Compound; Symmetry; System; experimental value; Method; Remark; Result
SrCuZn2In; Imm2; on the lattice of SrAgZn2In; -; r2SCAN; -; "average DOS within approximately ±0.2 eV of the Fermi level 0.532 states/eV per atom; free-carrier plasma energy averaged over all directions 5.969 eV; mean ρ_0 × λ over crystal directions 11.35 10⁻¹⁶ Ω m²"
CrB-type PdZr; -; -; -; HSE06; -; calculated band-gap energy 0.00 eV
WInO4; P21/c; -; -; HSE06; -; θ_D^el 444.8 K
MgO6S2Zn7; No. 156; -; -; PBEsol; -; "elastic stiffness coefficient c33 184.0 GPa; elastic stiffness coefficient c44 33.83 GPa; largest normal-mode wavenumber at the simulation cell's Brillouin-zone center 520.8 cm^-1; mixing energy relative to MgZn7O8 and MgZn7S8 in the P3m1 structure 38.77 meV atom⁻¹; VRH Poisson's ratio 0.361; polycrystalline longitudinal sound velocity 5.766 km/s"
Fr2K2OBr2; I4/mmm; on the lattice of Fr2K2OI2; -; r2SCAN+D3(BJ)-ATM; -; static dielectric constant ε_0 7.9
KLa2NbO6; No. 12; ε_biax = +1.5% in the (010) plane; -; r2SCAN; -; calculated E_g (direct) 4.170 eV
Cr2FeCoAl8; I4/mmm; -; -; PET-OMat-S (machine-learned potential); "not the ground state; without LO-TO splitting"; maximum zone-center phonon frequency (no LO-TO splitting) 409 cm^-1
Ag3Pd; No. 139; -; -; r2SCAN; without LO-TO splitting; maximum zone-center phonon frequency (no LO-TO splitting) 181 cm^-1
Ba2Cl2MgS2; No. 139; -; -; PBEsol; -; calculated E_g (direct) 2.887 eV
Ti6MoSn; Pm-3; -; -; HSE06; -; bulk modulus B_0 135 GPa
MoP2; Cmc21; -1.5% uniaxial strain along [100], other dimensions held; -; r2SCAN; without LO-TO splitting; maximum zone-center phonon frequency (no LO-TO splitting) 540 cm^-1
zinc-blende CdS; No. 216; (110) plane strained biaxially by +1%, remaining dimensions unchanged; unstrained CdS (sphalerite, F-43m): band gap = 2.4 eV; DD-PBE0; -; calculated band-gap energy 2.02 eV
FeIr2Zr; No. 123; -; -; PBEsol; -; "density 15.08 g/cm³; average nearest-neighbor distance 2.732 Å; avg. distance from Fe to its 12 NNs 2.746 Å"
Na3Se4Ta; No. 121; -; -; PBEsol; -; θ_D^el 107.2 K
CsZnAs; P63/mmc; -; -; HSE06; -; ΔH_f -0.51 eV/atom
LaPbZr; No. 129; -; -; PBEsol; -; "average DOS within approximately ±0.4 eV of the Fermi level 1.252 states/eV per atom; largest normal-mode wavenumber at the simulation cell's Brillouin-zone center 180.3 cm^-1"
Pd3Pt; No. 187; -; -; r2SCAN; -; "phonon contribution to the basal-plane electrical resistivity at 300 K 15.53 μΩ cm; phonon-induced electrical resistivity in the c direction at 300 K 33.96 μΩ cm; electron-phonon coupling constant λ 0.564; electronic mean free path ℓ at 300 K 4.028 nm"
As3B2Ga2Sb; No. 8; -; -; PBEsol; -; ΔH_f 0.07 eV/atom
BaO6SeSrZn; No. 216; -; -; PBEsol; -; θ_D^el 474.0 K
InGa3AsSb3; Cm; at 3 GPa; -; r2SCAN; -; "largest Ga–ligand distance in the first coordination shell 2.903 Å; ΔV/V_0 -4.712 %"
wolframite-type MgO4W; -; ε_biax = +1% in the (001) plane; unstrained MgO4W (P2/c): volume = 11.00 Å³/atom (diffraction); SCAN+rVV10; -; average volume per atom 10.9 A^3/atom
Hf6N2O; No. 162; -; -; rev-vdW-DF2; -; average DOS within approximately ±0.4 eV of the Fermi level 0.664 states/eV per atom
Cd2MgTe4Zn; No. 6; -; -; LDA; -; "hole effective mass m_h* harmonically averaged over directions 0.241 m0; mixing energy relative to MgCdTe2 and ZnCdTe2 in the Pmc21 structure 6.336 meV atom⁻¹"
Cu2AlBSe4; I-4; +1.5% uniaxial strain along [001]; -; HSEsol; -; "calculated E_g (direct) 2.669 eV; strain energy E_s 0.957 meV atom⁻¹; axial stress under uniaxial loading (tensile positive) 1.106 GPa"